Computed values

Compound & Space group & Case & Theory & Result & measured \\
\hline
Sr$_{3}$In$_{2}$O$_{6}$ & I4/mmm & - & r2SCAN & unit cell dimension a 4.126 angstrom; c-axis length 20.43 angstrom; ρ 5.617 g/cm³; average nearest-neighbor distance 2.187 angstrom; minimum first-shell distance around O 2.070 angstrom; maximum first-shell O–neighbour separation r$_{max}$ 2.102 angstrom & - \\
KFeSe$_{2}$ & C2/c & under biaxial strain of +1.5% in the (001) plane & r2SCAN & unit cell dimension a 7.458 angstrom; b-axis lattice constant 11.94 angstrom; c-axis length 5.641 angstrom; ρ 3.655 g/cm³; average nearest-neighbor distance 2.621 angstrom; minimum first-shell distance around K 3.413 angstrom & - \\
C$_{4}$H$_{4}$O$_{2}$ & P2$_{1}$ & under biaxial strain of +3% in the (001) plane & HSE06+D3 & unit cell dimension a 3.973 angstrom; b-axis lattice constant 7.277 angstrom; c-axis length 7.419 angstrom; ρ 1.327 g/cm³; average nearest-neighbor distance 1.124 angstrom; minimum first-shell distance around C 1.091 angstrom & C4H4O2 (P21): a = 3.942, b = 7.11, c = 7.878 Å (single crystal, 298 K, single-crystal X-ray diffraction, on the paper's own axes) \\
CsZn2I5 & C2 & - & HSE06 & unit cell dimension a 12.82 angstrom; b-axis lattice constant 6.483 angstrom; c-axis length 8.787 angstrom; ρ 4.125 g/cm³; average nearest-neighbor distance 2.780 angstrom; lattice parameter β (conventional cell) 98.05 deg & - \\
In4AlAs5 & Cm & +0.75% biaxial strain in the (100) plane & HSE06 & unit cell dimension a 14.09 angstrom; b-axis lattice constant 4.285 angstrom; c-axis length 10.49 angstrom; ρ 5.208 g/cm³; average nearest-neighbor distance 2.574 angstrom; minimum first-shell distance around In 2.631 angstrom & - \\
iron disilicide (FeSi$_{2}$) & Fm$\bar{3}$m & under biaxial strain of +1% in the (111) plane & r2SCAN & unit cell dimension a 5.359 angstrom; ρ 4.836 g/cm³; average nearest-neighbor distance 2.315 angstrom; minimum first-shell distance around Fe 2.315 angstrom; maximum first-shell Fe–neighbour separation r$_{max}$ 2.322 angstrom; strain perpendicular to the (111) plane -1.170 % & unstrained FeSi2 (Cmce): density 4.9 g/cm³ (300 K); unstrained FeSi2 (γ, cubic CaF2 type, Fm-3m): a = 5.43 Å (metastable phase) \\
La2Cu2PbSn & P-6m2 & +0.8% biaxial strain in the (0001) plane & r2SCAN & unit cell dimension a 4.640 angstrom; c-axis length 8.274 angstrom; ρ 7.867 g/cm³; average nearest-neighbor distance 2.911 angstrom; minimum first-shell distance around Pb 2.679 angstrom; maximum first-shell Pb–neighbour separation r$_{max}$ 2.679 angstrom & - \\
Fe$_{9}$Co$_{2}$Pt & P4/mmm & - & PBEsol & unit cell dimension a 4.014 angstrom; c-axis length 8.571 angstrom; ρ 9.806 g/cm³; average nearest-neighbor distance 2.444 angstrom & - \\